DFT results

BEEF-vdW run on CsCl-type YRh finished: unit-cell parameter a = 3.448 Å [experiment: a = 3.41 Å (CsCl type, 298 K)]
LDA run on NaI [Fm-3m] finished: elastic stiffness constant C33 = 44.4 GPa, elastic stiffness constant C44 = 7.6 GPa, elastic stiffness constant C66 = 7.6 GPa [experiment: C44 7.42 GPa (NaCl type, single crystal, 298 K)]
PBE+D3 run on orthorhombic germanium monosulfide (remark: D3 may have made this false) finished: electronic dielectric constant = 12.3 [experiment: electronic permittivity 14.8 (along c)]
an optimally tuned hybrid with spin-orbit coupling run on ZnSc₂S₄ thiospinel, with r2SCAN cell and atomic positions finished: theoretical band gap = 1.97 eV [experiment: band gap 2.07 eV (powder, diffuse reflectance)]
optB86b-vdW, Reuss's bound, as under hydrostatic pressure run on titanite (calcium titanium silicate) [C2/c] finished: compression modulus = 125 GPa [experiment: bulk modulus 131.4 GPa (titanite A2/a, isothermal, high-pressure A2/a phase, fit to data above 3.6 GPa, K' fixed at 4, high-pressure X-ray diffraction)]
revPBE+D3 run on layered perovskite distrontium ruthenate finished: aggregate shear modulus = 63.8 GPa, isotropic Young's modulus = 166 GPa, polycrystalline Poisson's ratio ν = 0.301, elastic stiffness constant C11 = 237 GPa, elastic stiffness constant C12 = 137 GPa, elastic stiffness constant C13 = 68.5 GPa [experiment: shear modulus 66.79 GPa (single crystal, 295 K), C11 232 GPa (single crystal, 300 K, resonant ultrasound spectroscopy), C12 106 GPa (single crystal, 300 K, resonant ultrasound spectroscopy), C13 71 GPa (300 K, resonant ultrasound spectroscopy)]
r²SCAN+rVV10 run on spinel cobalt chromite finished: unit-cell parameter a = 8.292 Å [experiment: a = 8.34 Å (H1_1 (spinel type), diffraction)]
r²SCAN0 run on Be₄B (tetraberyllium boride) [P4/nmm] finished: atomic volume = 7.8 Å3/atom [experiment: volume 8.00 Å³/atom (diffraction)]
r2SCAN run on anti-CdCl2-type diyttrium carbide finished: energy required to separate the solid into free neutral atoms = 5.70 eV/atom
HSEsol run on GdVO₄ (gadolinium vanadate) [I4₁/amd] finished: formation energy per atom = -3.17 eV/atom
HSE06 with spin-orbit coupling run on alpha-antimony telluride, r2SCAN+rVV10 optimized structure finished: theoretical band gap = 0.00 eV [experiment: band gap 0.3 eV (rhombohedral)]
HSE06 run on rock-salt hafnium carbide finished: unit-cell parameter a = 4.630 Å [experiment: a = 4.638 Å (fcc)]